Calculated properties

Task: estimate the r²SCAN+D4 result for H<sub>4</sub>NF (P6<sub>3</sub>mc, No. 186).
Answer: bulk modulus B 31 GPa

Task: estimate the PET-OMat-S (machine-learned potential) result for MoCrBi4 (C2).
Answer: bulk modulus B 56 GPa

Task: estimate the rigid-ion Morse (force field) result for CoZn<sub>5</sub>O<sub>6</sub> (P3m1, No. 156).
Answer: bulk modulus B 145 GPa

Q: What does PET-OMat-S (machine-learned potential) give for AuIn<sub>2</sub> (P-3m1, No. 164) (remark: doubtful: it relaxed to a cell whose proportions differ from the given one's by over 8%)?
A: The bulk modulus B is 39 GPa.

Q: What does DFT (PBEsol) give for Hf2GeSiO8 (Cmmm)?
A: The bulk modulus B is 243 GPa.

Task: estimate the DFT (PBE) result for NaMnF<sub>3</sub> (Pm-3m, No. 221) (remark: not the ground state).
Answer: bulk modulus B 64 GPa

Q: What does MACE-MPA-0 (machine-learned potential) give for MgHfTa<sub>2</sub>O<sub>8</sub> (P2, No. 3)?
A: The bulk modulus B is 158 GPa.

Q: What does DFT (r2SCAN) give for MgCu2-type SrAl<sub>2</sub>?
A: The bulk modulus B is 52 GPa.

Q: What does DFT (PBE) give for beta-HgS (F-43m, No. 216)?
A: The bulk modulus B is 51 GPa.
In the lab, HgS (P3221) shows a bulk modulus of 19.4 GPa (powder, high-pressure X-ray diffraction to 20 GPa).

Task: estimate the DFT (PBEsol) result for zincblende ZnSe.
Answer: bulk modulus B 66 GPa
Experiment gives it a bulk modulus of 62 GPa (zincblende, ultrasonic).

Task: estimate the DFT (PBE) result for Ba<sub>2</sub>ScTaO<sub>6</sub> (P4/mmm, No. 123).
Answer: bulk modulus B 144 GPa

Task: estimate the PBE+D3(BJ) result for Ti2N2ClBr (Pmm2).
Answer: bulk modulus B 47 GPa

Q: What does MACE-MPA-0 (machine-learned potential) give for Co<sub>3</sub>PdGeSi<sub>3</sub> (Pm, No. 6)?
A: The bulk modulus B is 164 GPa.

Q: What does MACE-MPA-0 (machine-learned potential) give for SrFe<sub>2</sub>HfO<sub>6</sub> (R3, No. 146)?
A: The bulk modulus B is 138 GPa.

Task: estimate the SevenNet-l3i5 (machine-learned potential) result for Al<sub>3</sub>P<sub>2</sub>As (P3m1, No. 156).
Answer: bulk modulus B 81 GPa

Task: estimate the SevenNet-0 (machine-learned potential) result for Nb<sub>4</sub>Co<sub>7</sub>Cu (P2/m, No. 10).
Answer: bulk modulus B 201 GPa